DFT results

Task: estimate the r2SCAN+rVV10 result for CsCaAlTe3 (Cmcm).
Answer: total magnetic moment per atom 0.0 μB per atom

Task: estimate the DFT (r2SCAN) result for lanthanum magnesium nickel oxide (La47MgNi15O) (No. 8).
Answer: crystal density 6.40 g cm⁻³, ΔE vs. competing phases 29 meV per atom, E_coh 4.28 eV/atom and density of states at the Fermi energy 1.00 per eV per atom

Q: What does DFT (r2SCAN) give for Ti2Os (P-3m1)?
A: The average volume per atom is 15 Å³/atom.

Task: estimate the DFT (r2SCAN) result for Ni2GeTe (No. 156).
Answer: crystal density 7.96 g cm⁻³, ΔE vs. competing phases 24 meV per atom, E_coh 4.09 eV/atom and density of states at the Fermi energy 0.48 per eV per atom

Task: estimate the OFR2 result for copper zinc titanium nitride (CuZnTi4N3) (No. 156).
Answer: crystal density 5.97 g cm⁻³ and density of states at the Fermi energy 0.30 per eV per atom

Task: estimate the DFT (r2SCAN) result for the Rh-Pd compound RhPd5 (No. 164).
Answer: max. atomic moment 1.22 Bohr magnetons, μ0M 0.43 T, spin polarization ratio at the Fermi energy (absolute value) 42 % and magnetic energy difference ΔE = E_other − EFM (lowest-energy other order) 25 meV per magnetic atom

Q: What does hybrid DFT (HSE06) give for orthorhombic indium tungstate?
A: The average volume per atom is 19 Å³/atom.
When it is measured, the volume is 18.38 Å³/atom (diffraction).

Task: estimate the DFT (r2SCAN) result for Nb3VO4 (Pm-3n).
Answer: formation energy -2.2 eV/atom

Task: estimate the DFT (r2SCAN) result for Zr11PdAu3C10 (P-3).
Answer: average volume per atom 14 Å³/atom

Task: estimate the DFT (r2SCAN) result for a (010)-oriented surface of titanium tungsten oxide (TiWO5) (No. 9).
Answer: surface formation energy 0.5 J/m^2

Task: estimate the r2SCAN+rVV10 result for lead scandium telluride (PbScTe2) (No. 166).
Answer: crystal density 6.90 g cm⁻³, ΔE vs. competing phases 186 meV per atom, E_coh 3.92 eV/atom and density of states at the Fermi energy 0.51 per eV per atom

Q: What does DFT (r2SCAN) give for potassium gallium titanium oxide (KGaTiO4) (No. 82)?
A: The total magnetic moment per atom is 0.0 μB per atom.

Task: estimate the DFT (r2SCAN) result for LiGdSiO4 (No. 91).
Answer: formation energy -3.0 eV/atom

Q: What does DFT (r2SCAN) give for LaMn7Pt24 (Pm-3m)?
A: The incompressibility is 208 GPa.

Q: What does DFT (r2SCAN) give for a (0001)-oriented surface of magnesium sulfite (MgSO3) (No. 148)?
A: The surface formation energy is 0.5 J/m^2.

Q: What does r2SCANh give for Mo2O3 (R-3c)?
A: The theoretical bandgap energy is 0.2 eV.